Within r²SCAN, double perovskite LiLa2NbO6 is found to have a calculated E_gap of 3.94 eV.

RuPt6Ag3 [P3m1] (on the lattice of RuCo6Ag3) was studied in r²SCAN, where its calculated E_gap equals 0.00 eV.

As measured, InTe (tetragonal TlSe-type, I4/mcm) has a band gap of 0.4 eV (77 K, scanning tunnelling spectroscopy). InTe [Fm-3m] was studied in r²SCAN, where its calculated E_gap equals 0.00 eV.

Pb6CdSTe6 [R3m] was studied in HSE, where its calculated E_gap equals 0.98 eV.

Mg2LaTaO6 [R-3] (+3% uniaxial strain along [11-20]) was studied in DD-RSH-CAM, where its calculated E_gap equals 6.86 eV.

CaNS3 [R-3] was studied in rev-vdW-DF2, where its calculated E_gap equals 0.00 eV.

V3AlN [Cmcm] (on the lattice of V3GaN) was studied in BEEF-vdW, where its calculated E_gap equals 0.00 eV.

Within SCAN0, Ca4Hf3O10 [I4/mmm] is found to have a calculated E_gap of 6.26 eV.

Fe3GaN [Cmcm] (+0.5% biaxial strain in the (001) plane) was studied in r²SCAN, where its calculated E_gap equals 0.00 eV.

Sn3Pb3Se5Te [P3m1] was studied in SCAN+rVV10, where its calculated E_gap equals 0.39 eV.

Sc4PtNi2Al [R-3m] was studied in HSE12s, where its calculated E_gap equals 0.00 eV.

Within rMS-RPBEl, BaMoSe3 [Pm-3m] is found to have a calculated E_gap of 0.00 eV.

Within HSE06+D3, In7GaSe5S3 [P3m1] (at 3 GPa) is found to have a calculated E_gap of 1.27 eV.

Hf3Ru4Zn [R-3m] (+1% biaxial strain in the (0001) plane) was studied in AM05, where its calculated E_gap equals 0.00 eV.

Within HSE, Ba3NiO4 [R-3c] (+1% biaxial strain in the (0001) plane) is found to have a calculated E_gap of 3.44 eV.

Ni3AuSn2 [P63/mmc] (-0.75% biaxial strain in the (0001) plane) was studied in r²SCAN, where its calculated E_gap equals 0.00 eV.

Measurements on Xe (solid, Fm-3m) find a band gap of 9.33 eV. Within PBEsol+D3(BJ)-ATM+SOC, Xe [Fm-3m] is found to have a calculated E_gap of 5.64 eV.

FeCo4Ni8 [C2/m] (at 2 GPa) was studied in HSE, where its calculated E_gap equals 0.00 eV.

LaBiAl2O6 [P-3m1] (on the lattice of LaYAl2O6) was studied in r²SCAN, where its calculated E_gap equals 2.62 eV.

Within DD-r²SCANH, C14H24N2NiO15P4 [C2/c] (at 1 GPa) is found to have a calculated E_gap of 5.37 eV.

Ca3Ag2Ga [P4/mmm] was studied in rev-vdW-DF2, where its calculated E_gap equals 0.00 eV.

HfVSe3Te [P3m1] (on the lattice of HfTaSe3Te) was studied in rVV10, where its calculated E_gap equals 0.00 eV.

Li6PO5I [F-43m] was studied in HSE, where its calculated E_gap equals 6.91 eV.

Within AM05, Co2Pt2PdNi [P4mm] (-1.5% biaxial strain in the (001) plane) is found to have a calculated E_gap of 0.00 eV.